Computed values

Within DFT-r2SCAN, the (001) surface plane of LiH (Fm-3m, #225) (film thickness 22.1 Å) (remark: doubtful) is found to have a shortest interatomic distance of 1.960 angstrom.
The (001) surface plane of rock-salt ZrN (film thickness 6.8 Å) was studied in rev-vdW-DF2, where its electronic DOS in a window of about ±0.2 eV centered on the Fermi energy equals 0.369 states/eV per atom.
Within DFT-r2SCAN, AlGaP2 (Cm, #8) is found to have a density ρ of 3.173 g/cm3, an average nearest-neighbor distance ⟨dNN⟩ of 2.299 angstrom, a lattice parameter along the a axis of 13.11 angstrom, a cell length b of 3.853 angstrom, a lattice parameter c of 10.99 angstrom and a cell angle beta (conventional cell) of 116.2 deg.
As substituting for Se in Ag2Se (P212121) (1 in 8) was studied in BLYP+D3 (remark: doubtful: it includes the strain energy of another functional's geometry), where its energy of substitution equals 1.28 eV.
Cd5HgSTe5 (P1, #1) was studied in DFT (LDA), where its calculated electronic band gap equals 0.15 eV.
The (100) surface of orthorhombic ZnGeN2 (Pna21) (5.4 Å film) was studied in DFT-PBE, where its calculated electronic band gap equals 1.73 eV. Experiment gives bulk ZnGeN2 (Pna21) a band gap of 3.2 eV.
Within DFT-r2SCAN, the (10-10) surface of hcp Ru (P63/mmc) (4.7 Å film) is found to have an electron work function of 4.91 eV. When it is measured, the work function is 4.6 eV (single crystal, (10-10) face, recommended from several methods).
Hf3ZrO8 (P2_1, #4) was studied in DFT-PBEsol, where its cell volume per atom equals 11.4 A^3/atom.
Within LAK, TaNbP2 (Pmm2, #25) is found to have an electronic DOS in a window of about ±0.4 eV centered on the Fermi energy of 0.187 states/eV per atom.
The neutral Cd vacancy in CdZn2O3 (P3m1, #156) (24-site supercell) was studied in DFT-PBE, where its total magnetic moment per cell equals 1.97 Bohr magnetons and its maximum site-projected spin moment equals 0.356 Bohr magnetons.
Within DFT-PBEsol, spinel ZnIn2O4 is found to have a lattice parameter along the a axis of 8.934 angstrom.
Tl2SnCl6 (Fm-3m, #225) was studied in PET-MAD-S 1.6 (machine-learned potential), where its cell volume per atom equals 28.0 A^3/atom. As measured, Tl2SnCl6 (Fm-3m) has a volume of 27.53 Å³/atom (diffraction).
The (110) surface plane of half-Heusler DyNiSb (film thickness 4.4 Å) was studied in DFT-PBEsol, where its electronic DOS in a window of about ±0.2 eV centered on the Fermi energy equals 2.522 states/eV per atom, its spin polarization around the Fermi energy equals -82.55 % and its maximum site-projected spin moment equals 4.568 Bohr magnetons.
The (100) surface plane of SnSb (I-4m2, #119) (film thickness 14.9 Å) was studied in MACE-MPA-0 (machine-learned potential), where its surface energy σ equals 0.31 J m⁻².
Within r²SCAN+D4, a nanosheet of In3GaSe3S (Cm, #8) (2 layers thick) is found to have a calculated electronic band gap of 1.50 eV.
TiTaVC3 (I4mm) was studied in DFT-PBEsol, where its cell volume per atom equals 10.0 A^3/atom.
Within DFT (LDA), Mn substituting for Zn (site 3 of 3) in Mg2Zn3O5 (Cm) (1 in 9) is found to have a lattice parameter along the a axis of 10.56 angstrom, a cell length b of 3.206 angstrom, a lattice parameter c of 7.820 angstrom, a ⟨d⟩ from the doped site to its 4 NNs of 1.993 angstrom and a ΔV_atom/V_atom of 0.542 %.
In2AlGaO6 (R3) was studied in DFT-PBEsol, where its density ρ equals 6.440 g/cm3, its average nearest-neighbor distance ⟨dNN⟩ equals 1.977 angstrom, its lattice parameter along the a axis equals 5.236 angstrom, its lattice parameter c equals 13.76 angstrom, its Ga–neighbour distance averaged over the 6 closest atoms equals 2.035 angstrom and its Al–neighbour distance averaged over the 6 closest atoms equals 1.949 angstrom.
Within PET-OMat-S (machine-learned potential), Ru substituting for Co in TiCoNiSi6 (P3m1, #156) (1 out of 4) is found to have an energy of substitution of 0.69 eV.
The (010) surface plane of In2GaAsSb2 (Imm2, #44) (film thickness 6.7 Å) was studied in DFT-PBE, where its valence band maximum below the vacuum level equals 4.44 eV.
W2Mo2Se7Te (Pm) was studied in PBE+D3(BJ), where its ΔHf equals -0.56 eV/atom.
Within DFT-PBEsol, the (010) surface plane of W3GeSi5 (Imm2, #44) (film thickness 19.5 Å) is found to have an electron work function of 4.97 eV.
Within DFT-r2SCAN, the (11-20) surface of CuPt-ordered In2AsSb (R3m) (8.9 Å film) is found to have a calculated smallest direct gap of 1.048 eV. Experimentally, InAs0.50Sb0.50 (alloy, zinc blende, F-43m) has a band gap of 0.11 eV (film, 5 K, magneto-infrared transmission).
Within DFT-PBE, Ta substituting for Zr in Zr2TiSnN4Cl4 (Fmm2, #42) (1 out of 6) (remark: doubtful: it includes the strain energy of another functional's geometry) is found to have an energy of substitution of 1.26 eV.